Calculated properties

MACE-MPA-0+D3(BJ) (machine-learned potential) gives 2H-tungsten disulfide (space group P6_3/mmc) (+1% uniaxial strain along [1-100]) a volume of 18.0 Å³ per atom. As measured, unstrained WS2 (P63/mmc) has a volume of 17.68 Å³/atom (diffraction).